DFT results

Cu2GeS2Te in Imm2, -2% uniaxial strain along [010] by SevenNet-l3i5 (machine-learned potential) → strain energy per atom 1.742 meV per atom, longitudinal stress in uniaxial tension (+) or compression (−) -1.302 GPa
BaMnGe in P4/nmm by GGA-PBEsol (remark: doubtful: it relaxed to a cell whose proportions differ from the given one's by over 8%) → D(E) averaged from about 0.2 eV below to about 0.2 eV above E$_F$ 0.821 states/eV per atom, spin polarization near the Fermi level -40.84 %, highest spin moment of any atom 2.355 μ_B [measured: ordered moment = 3.7 μB (powder, for Mn, neutron diffraction)]
NaGaSTe in P$\bar{3}$m1 by rVV10 → ΔE$_f$ -0.28 eV/atom
TlNaCdSnS4 in I-4 by SCAN → ΔE$_f$ -0.73 eV/atom
hafnium(IV) silicate (HfSiO$_4$) in I4$_1$/amd, +1% (100) biaxial strain by PET-MAD-S 1.6 (machine-learned potential) → lattice thermal conductivity (κ$_{xx}$ + κ$_{yy}$ + κ$_{zz}$)/3 at 300 K 17.98 W/m·K, κ$_L$ (⊥ c, 300 K) 16.78 W/m·K, κ$_L$ along the c axis at 300 K 20.37 W/m·K, mean κ$_{lat}$ of the monoisotopic crystal at T = 300 K 18.11 W/m·K [measured: unstrained HfSiO4 (I41/amd): thermal conductivity = 13.3 W/(m K) (polycrystal, 97.6% dense, 303 K, laser flash and hot disk)]
LaNi$_4$Zn$_2$ in I4/mmm by PET-OMat-S (machine-learned potential) → wavenumber of the lowest-lying optical phonon at the Brillouin zone centre (negative if imaginary) 78.24 cm^-1
Ga2Al2N3P in P3m1 by HSE06 → D(E) averaged from about 0.2 eV below to about 0.2 eV above E$_F$ 0.035 states/eV per atom
M'-type gadolinium orthotantalate, +2% (001) biaxial strain by GGA-PBEsol → wavenumber of the lowest-lying optical phonon at the Brillouin zone centre (negative if imaginary) 94.80 cm^-1
TaAu$_2$ in P6$_3$/mmc by GGA-PBEsol → K$_0$ 209 GPa
VPtS$_3$Se in P3m1 by r2SCAN+D3(BJ) → net magnetic moment μ 0.17 μ_B/atom
Ca$_2$PdCu in Fm$\bar{3}$m by r²SCAN → mass per unit volume 4.767 g/cm^3, average nearest-neighbor distance ⟨d$_{NN}$⟩ 3.047 Å, a 7.037 Å, ⟨d$_{NN}$⟩ (Cu site, 8-fold coordination) 3.047 Å
D019 WIr$_3$ in P6$_3$/mmc by r²SCAN → phonon resistivity ρ$_{ph}$ perpendicular to c at T = 300 K 19.63 μΩ-cm, c-axis ρ$_e$-ph at 300 K 15.65 μΩ-cm, electron-phonon coupling constant λ 0.404, electron MFP at 300 K 6.694 nm
Hg$_2$Cd$_3$SSe$_4$ in Imm2 by GGA-PBEsol (remark: without LO-TO splitting) → maximum zone-center phonon frequency (no LO-TO splitting) 264 cm^-1
Mg$_2$PtZn in P4/mmm by GGA-PBEsol (remark: doubtful) → avg. Fermi velocity v$_F$ 10.48 10⁵ m/s
SrCaI$_3$Br in C2/m by r²SCAN (remark: doubtful) → CBM effective mass 0.74 m_0
CdPb5Se6 in C2/m by GGA-PBEsol (remark: doubtful) → CBM effective mass 0.17 m_0